Calculated properties

PET-OMat-S (machine-learned potential) run on brizziite (NaSbO3), biaxially strained by -1% in the (0001) plane finished: V/N = 13.4 A^3/atom; vs experimental value: unstrained NaSbO3 (R-3): volume 12.92 Å³/atom (diffraction)
PBE+D3(BJ) run on SnSSe in No. 156 finished: V/N = 22.8 A^3/atom
EAM (force field) run on AlCuAgPt in No. 47 (remark: doubtful: it relaxed to a cell whose proportions differ from the given one's by over 8%) finished: V/N = 14.6 A^3/atom
SevenNet-l3i5 (machine-learned potential) run on CuAu-ordered In0.5Ga0.5Sb in No. 115 finished: V/N = 33.1 A^3/atom
PET-OMAD-S (machine-learned potential) run on Cs2CuNbSe4 in Fddd, at 0.5 GPa finished: V/N = 31.5 A^3/atom; vs experimental value: Cs2CuNbSe4 (Fddd) at ambient pressure: volume 33.39 Å³/atom (293 K, diffraction)
SevenNet-l3i5 (machine-learned potential) run on AgGaOS in P3m1 finished: V/N = 16.8 A^3/atom
PBEsol run on Cu2ZnO4 in I41/amd, -1.5% biaxial strain in the (100) plane finished: V/N = 10.7 A^3/atom
PET-OMat-S (machine-learned potential) run on ordered AgCl0.8Br0.2 in No. 139 finished: V/N = 22.6 A^3/atom